Calculated properties

Task: estimate the PBEsol result for MnRhZn6 (Fm-3m).
Answer: atomic volume 13 A^3/atom

Task: estimate the SevenNet-l3i5 (machine-learned potential) result for CoPtSi2 (Pmc21).
Answer: atomic volume 13 A^3/atom

Q: What does r2SCAN give for F4KO2OsRb (Cm) (pressure: 4 GPa)?
A: The atomic volume is 14 A^3/atom.

Q: What does r2SCAN give for DyNbO4 (dysprosium orthoniobate) (C2/c)?
A: The atomic volume is 12 A^3/atom.

Q: What does PBEsol give for Ti3NbN2 (Imma)?
A: The atomic volume is 12 A^3/atom.

Task: estimate the PBEsol result for Bi2O6SrTi (R3) (pressure: 6 GPa).
Answer: atomic volume 14 A^3/atom

Task: estimate the r2SCAN+rVV10 result for Ba2GeO6Sn (P4/mmm).
Answer: atomic volume 13 A^3/atom

Task: estimate the r2SCAN result for GeMg4Sb8Sn3 (P1).
Answer: atomic volume 34 A^3/atom

Task: estimate the PBEsol+U result for CdO4Zn3 (R-3m).
Answer: atomic volume 10 A^3/atom

Experimentally, unstrained C4H7BrINS2 (Cc) has a volume of 14.56 Å³/atom (293 K, diffraction).
Task: estimate the PET-MAD-S 1.6+D3(BJ) (machine-learned potential) result for C4H7BrINS2 (Cc) ([100] axis strained uniaxially by -4.5%).
Answer: atomic volume 14 A^3/atom

Task: estimate the EAM (force field) result for CuPdZr2 (P4/mmm) ([110] axis strained uniaxially by -1%) (remark: doubtful: it relaxed to a cell whose proportions differ from the given one's by over 8%).
Answer: atomic volume 18 A^3/atom

Task: estimate the r2SCAN result for MgSSe4Zn4 (R3m) (-1.5% (10-10) biaxial strain).
Answer: atomic volume 22 A^3/atom